Experiment gives BN (R3m) a formation enthalpy of -247.6 kJ/mol, or -1.283 eV/atom (r-BN (rhombohedral), 298 K, derived from measured w-BN to r-BN transformation enthalpy, transformation enthalpy calorimetry). At the MACE-MPA-0 (machine-learned potential) level, r-boron nitride (remark: doubtful: it includes the strain energy of another functional's geometry) shows a formation energy per atom of -1.34 eV/atom. According to r2SCAN, HfCoNiSi2 [I-4m2] (remark: doubtful: it includes the strain energy of another functional's geometry) has a formation energy per atom of -0.74 eV/atom. At the MACE-MPA-0 (machine-learned potential) level, YSc2InN4 [Pmmm] shows a formation energy per atom of -1.29 eV/atom. When GaAgTe2 (I-42d) is measured, the formation enthalpy is -119.6 kJ/mol (298 K, EMF). According to PET-OMat-S (machine-learned potential), GaAgTe2 [P-421m] has a formation energy per atom of -0.09 eV/atom. At the rSCAN level, Ge2SbScTe5 [P3m1] (remark: doubtful: it includes the strain energy of another functional's geometry) shows a formation energy per atom of -0.42 eV/atom. At the r2SCAN level, NaLaZr2O6 [Pmm2] (remark: doubtful: it includes the strain energy of another functional's geometry) shows a formation energy per atom of -3.49 eV/atom. At the PBEsol level, LaVGe4 [F222] shows a formation energy per atom of -0.07 eV/atom. At the PET-OMat-S (machine-learned potential) level, NaTl-type LiCd shows a formation energy per atom of -0.27 eV/atom. According to PBE, TaNb2C3 [P-6m2] (remark: doubtful: it includes the strain energy of another functional's geometry) has a formation energy per atom of -0.48 eV/atom. At the r2SCAN level, hafnium germanate [P-4m2] (remark: doubtful: it includes the strain energy of another functional's geometry) shows a formation energy per atom of -2.61 eV/atom. At the PET-OMat-S (machine-learned potential) level, Ni3AgCu2Ge2 [Pmm2] shows a formation energy per atom of -0.03 eV/atom. At the PBE level, Ba2NbSnSe6 [P4/mmm] shows a formation energy per atom of -1.02 eV/atom. At the WC level, ordered In0.75Al0.25P [R3m] shows a formation energy per atom of -0.28 eV/atom. At the PBEsol level, Ga8P5N2Sb [R3m] shows a formation energy per atom of -0.19 eV/atom. According to PET-OMAD-S (machine-learned potential), Y2BAlN4 [Pmm2] has a formation energy per atom of -0.93 eV/atom. At the LDA level, α-lead tetrafluorostannate [P4/nmm] shows a formation energy per atom of -2.57 eV/atom. When SrZrO3 (orthorhombic perovskite, Pnma) is measured, the formation enthalpy is -1768 kJ/mol (powder, 298.15 K, emf third-law analysis combined with binary oxide data). According to WC, tetragonal SZO (remark: doubtful: it includes the strain energy of another functional's geometry) has a formation energy per atom of -3.52 eV/atom. At the PBE+D3(BJ) level, Re2WTiTe8 [Pm] shows a formation energy per atom of -0.18 eV/atom. In the lab, AlAsO4 (P3121) shows a formation enthalpy of -1431.1 kJ/mol (298.15 K). At the PBE level, AlAsO4 [I-4] shows a formation energy per atom of -1.99 eV/atom. At the r²SCAN+rVV10 level, SnGe3Se2Te2 [Pm] (remark: doubtful: it includes the strain energy of another functional's geometry) shows a formation energy per atom of -0.16 eV/atom. At the RPBE level, MnFeF4 [Cmmm] (remark: doubtful: it includes the strain energy of another functional's geometry) shows a formation energy per atom of -2.08 eV/atom. At the MACE-MPA-0 (machine-learned potential) level, hexagonal antiperovskite Ba3NBi shows a formation energy per atom of -0.79 eV/atom. According to PBEsol, TaSiC2 [P3m1] has a formation energy per atom of 0.01 eV/atom. At the PBE level, Cd4SSeTe2 [Pm] (remark: doubtful: it includes the strain energy of another functional's geometry) shows a formation energy per atom of -0.53 eV/atom. At the PET-MAD-S 1.6 (machine-learned potential) level, BaAlGeH [P3m1] shows a formation energy per atom of -0.64 eV/atom. According to r²SCAN+rVV10, VIn3O6 [R3] (remark: doubtful: it includes the strain energy of another functional's geometry) has a formation energy per atom of -2.08 eV/atom. At the PET-OMAD-S (machine-learned potential) level, NbSeTe [P6_3mc] (remark: doubtful: it includes the strain energy of another functional's geometry) shows a formation energy per atom of -0.66 eV/atom. At the PBE level, CaCd2ZnO4 [Pm] shows a formation energy per atom of -1.54 eV/atom. According to r2SCAN, Ni6CuAl [P4/mmm] (remark: doubtful: it includes the strain energy of another functional's geometry) has a formation energy per atom of -0.18 eV/atom. At the PBE level, RbLaTiO4 [I4mm] (remark: doubtful: it includes the strain energy of another functional's geometry) shows a formation energy per atom of -2.84 eV/atom. According to PBEsol, Ga4NPAs2 [Aem2] has a formation energy per atom of -0.31 eV/atom. According to PW91, Li2Co3NbO8 [R-3m] (remark: doubtful: it includes the strain energy of another functional's geometry) has a formation energy per atom of -1.73 eV/atom.